First-principles data

1. Hf$_{2}$TiS$_{2}$Se$_{4}$ (P3m1, No. 156), at 0.5 GPa: rVV10 average volume per atom 23 A^3/atom
2. Cd$_{5}$Hg$_{2}$S$_{7}$ (I$\bar{4}$m2, No. 119): DFT-r2SCAN average volume per atom 26 A^3/atom
3. Cd3Zn3SeTe5 (P3m1): Stillinger-Weber (force field) average volume per atom 30 A^3/atom
4. Ag$_{2}$Pd$_{5}$Te (I4mm, No. 107), +1.2% uniaxial strain along [001]: DFT-HSE06 average volume per atom 17 A^3/atom
5. ε-TeI$_{4}$: r²SCAN+D3(BJ) average volume per atom 43 A^3/atom
6. GaNiSe$_{2}$ (Amm2, No. 38): MACE-MPA-0 (machine-learned potential) average volume per atom 21 A^3/atom
7. ordered HgBeSe$_{0.5}$Te$_{1.5}$ (P3m1, No. 156): DFT-r2SCAN average volume per atom 27 A^3/atom
8. TiO$_{2}$ (Fd$\bar{3}$m, No. 227): DFT-r2SCAN average volume per atom 24 A^3/atom; vs measured: TiO2 (P42/mnm): volume 10.39 Å³/atom (300 K, diffraction)
9. Co$_{2}$USi$_{2}$ (Fmmm, No. 69), +2% biaxial strain in the (001) plane: MACE-MPA-0 (machine-learned potential) average volume per atom 15 A^3/atom
10. CaS$_{2}$C$_{2}$O$_{6}$Cl$_{6}$ (R$\bar{3}$, No. 148): rev-vdW-DF2 average volume per atom 18 A^3/atom
11. wurtzite ZnSe (P6$_{3}$mc, No. 186), +3% uniaxial strain along [11-20]: DFT (LDA) average volume per atom 22 A^3/atom; vs measured: unstrained ZnSe (P63mc): volume 22.39 Å³/atom (diffraction)
12. Mg3ZnPb2S4Se2 (P1), -0.75% biaxial strain in the (001) plane: DFT-HSE06 average volume per atom 26 A^3/atom
13. Na2Pt4SeS5 (Cm): DFT-r2SCAN average volume per atom 21 A^3/atom
14. ordered Y$_{3}$Sc$_{0.5}$Ga$_{0.5}$N$_{4}$ (P2/m, No. 10): DFT-r2SCAN average volume per atom 14 A^3/atom
15. Sn$_{2}$ZrS$_{4}$Se$_{2}$ (C2/m, No. 12): optB88-vdW average volume per atom 25 A^3/atom
16. ordered Si$_{0.5}$Ge$_{0.2}$Sn$_{0.3}$ (Imm2, No. 44): PET-MAD-S 1.6 (machine-learned potential) average volume per atom 25 A^3/atom
17. AgCo$_{2}$Nb (P4/mmm, No. 123), P4/mmm order with 33% unlike pairs: DFT-r2SCAN average volume per atom 14 A^3/atom
18. Pt$_{3}$Ta$_{2}$S$_{6}$Se$_{4}$ (P3m1, No. 156): r²SCAN+D3(BJ) average volume per atom 20 A^3/atom
19. ZnHg$_{3}$Cd$_{2}$S$_{6}$ (Cm, No. 8), at 2 GPa: MACE-MPA-0+D3(BJ) (machine-learned potential) average volume per atom 24 A^3/atom
20. Li$_{6}$PO$_{5}$I (F$\bar{4}$3m, No. 216): SevenNet-0 (machine-learned potential) average volume per atom 12 A^3/atom
21. Tl3AsS3 (R3m), +1.6% biaxial strain in the (0001) plane: vdW-DF-cx average volume per atom 26 A^3/atom; vs measured: unstrained Tl3AsS3 (R3m): volume 26.41 Å³/atom (diffraction)
22. CuAg$_{7}$ (Fm$\bar{3}$m, No. 225): BEEF-vdW average volume per atom 18 A^3/atom
23. NbP$_{2}$ (C2/m, No. 12), -2% biaxial strain in the (010) plane: DFT-PBEsol average volume per atom 15 A^3/atom
24. CoWGe (Pnma, No. 62): N12 average volume per atom 13 A^3/atom